Computed values

CrB-type niobium monoboride (-1% [100] uniaxial strain) was studied in r²SCAN, where its lattice constant a equals 3.263 Å, its b equals 8.760 Å, its lattice parameter c equals 3.175 Å, its crystal density equals 7.590 g/cc, its mean nearest-neighbour distance equals 2.144 Å and its shortest bond length from Nb to its first coordination sphere equals 2.401 Å. In experiments on NbB (Cmcm), a = 3.297, b = 8.722, c = 3.165 Å (on the paper's own axes). In experiments on unstrained NbB (orthorhombic, Cmcm), the density is 7.6 g/cm³ (theoretical density).

Within r²SCAN, orthorhombic Sr2Fe4GeP3 in Amm2, No. 38 is found to have a heat of formation of -0.56 eV/atom.